Simulation summary

formula; symmetry; system; functional; result; experimental value
YPt2In; P63/mmc, #194; -; DFT-r2SCAN; "single-axis rms displacement u_rms (Y, 298 K) 0.080 Å; single-axis rms displacement u_rms (Pt, 298 K) 0.084 Å; single-axis rms displacement u_rms (In, 298 K) 0.087 Å"; -
K2ReI6; P21/c, #14; -; r²SCAN+rVV10; "single-axis rms displacement u_rms (K, 298 K) 0.216 Å; single-axis rms displacement u_rms (Re, 298 K) 0.148 Å; single-axis rms displacement u_rms (I, 298 K) 0.178 Å"; -
Tl2SnAs2S6; P-3, #147; -; r²SCAN+rVV10; volume 25.2 Å³ per atom; volume = 25.17 Å³/atom (diffraction)
layered perovskite BaLa2In2O7; -; evaluated at temperature T = 300 K; DFT-r2SCAN; "frequency at 50% cumulative lattice thermal conductivity 45 1/cm; frequency at 90% cumulative lattice thermal conductivity 205 1/cm"; -